First-principles data

## SrPd2Ga (R-3m, No. 166)
HSE06 results
theoretical band gap: 0.0 eV

## TaNbInC (P-3m1, No. 164)
MACE-MPA-0 (machine-learned potential) results
bulk modulus: 168 GPa

## Au2N2C2SO (Pm), +3% biaxial strain in the (001) plane, other dimensions held
r²SCAN+D3(BJ) results
energy relative to the unstrained cell: 2.841 meV/atom
mean in-plane stress, positive in tension: 0.786 GPa

## CsInW2O8 (P-3m1, No. 164)
PET-OMat-S (machine-learned potential) results
remark: without LO-TO splitting
highest zone-center phonon frequency: 954 cm-1

## chalcopyrite CdSnAs2 (I-42d), +1% uniaxial strain along [110]
PET-OMAD-S+D3(BJ) (machine-learned potential) results
volume: 27 Å³/atom

## ordered In0.125Al0.875As0.625Sb0.375 (R3m, No. 160)
PET-OMat-S+D3(BJ) (machine-learned potential) results
volume: 26 Å³/atom

## Fe8In (I4/mmm, No. 139)
r²SCAN+rVV10 results
volume: 13 Å³/atom

## ordered Ba0.5Sr0.5Mg2InGa (Amm2, No. 38)
GGA-PBEsol results
volume: 26 Å³/atom

## V2CP2 (C2/m)
r²SCAN+D3(BJ) results
density of states within about 0.2 eV of the Fermi level: 0.359 states/eV per atom

## ordered Al0.5In1.5GeS (C2, No. 5)
r²SCAN results
formation energy: -0.4 eV/atom

## HfSi3C4 (P-4m2)
N12-SX results
theoretical band gap: 1.3 eV

## Ti4CN3 (I4/mmm, No. 139)
r²SCAN results
theoretical band gap: 0.0 eV

## IrIn6 (P4/mmm, No. 123)
PET-MAD-S 1.6 (machine-learned potential) results
volume: 24 Å³/atom

## rhombohedral LaNiO3
r²SCAN results
lattice constant a: 5.461 Å
lattice constant c: 13.08 Å
density: 7.241 g/cm³
mean distance to the nearest neighbour: 2.039 Å
mean distance from Ni to its 6 nearest neighbours: 1.939 Å
measured: a = 5.452, c = 13.157 Å (295 K, X-ray powder diffraction), density 7.219 g/cm³ (rhombohedral)

## ordered In0.25Ga0.5Al0.25Sb (P-42m, No. 111), -1% biaxial strain in the (001) plane
CAM-B3LYP results
theoretical band gap: 2.9 eV

## MgGaTlSe2Te2 (C2), +1.5% shear strain between [001] and [010]
HSE06 results
mean distance to the nearest neighbour: 2.557 Å
shortest distance from Ga to its first shell of neighbours: 2.435 Å
longest distance from Ga to its first shell of neighbours: 2.636 Å

## Hf2AlB6 (P6/mmm)
GGA-PBEsol results
remark: without LO-TO splitting
highest zone-center phonon frequency: 892 cm-1

## zinc-blende ZnO
r²SCAN results
theoretical smallest direct gap: 1.118 eV
measured: band gap 3.27 eV (zinc blende)

## Cu2CdHfSe2Te2 (Fmm2), -0.5% biaxial strain in the (001) plane
GGA-PBEsol results
remark: doubtful
static dielectric constant: 14

## CuAlHf2O6 (R3), at 8 GPa
GGA-PBEsol results
theoretical smallest direct gap: 1.872 eV

## 4H-carborundum (P63mc, No. 186)
GGA-PBEsol results
static dielectric constant: 11
measured: static permittivity 10 (4H, 298 K, undoped)

## TaNi6Cd (P4/mmm, No. 123), on the lattice of TaNi6In
MS0 results
density of states within about 0.2 eV of the Fermi level: 0.831 states/eV per atom

## SnPb3SSe3 (Pmm2, No. 25)
GGA-PBEsol results
density: 7.654 g/cm³
mean distance to the nearest neighbour: 2.896 Å
lattice constant a: 4.242 Å
lattice constant b: 8.488 Å
lattice constant c: 6.080 Å
mean distance from Se to its 6 nearest neighbours: 3.025 Å

## WPtCu (P4/nmm, No. 129)
r²SCAN+D3(BJ)+SOC results
formation energy: -0.1 eV/atom